Simulation summary

Pb2Sn2Se3S (space group I4/mmm) (at 1 GPa) was studied in LDA, where its volume equals 26 A^3/atom. Within SevenNet-l3i5 (machine-learned potential), Al2SnO5 (space group No. 2) is found to have a volume of 11 A^3/atom. Within PBE, Co3NiSi8 (space group No. 12) (+1.6% isotropic strain within the (100) plane) is found to have a volume of 13 A^3/atom. CO2 (space group P3221) was studied in LDA, where its volume equals 7 A^3/atom. Experiment gives CO2 (Pa-3) a volume of 14.82 Å³/atom (150 K, diffraction).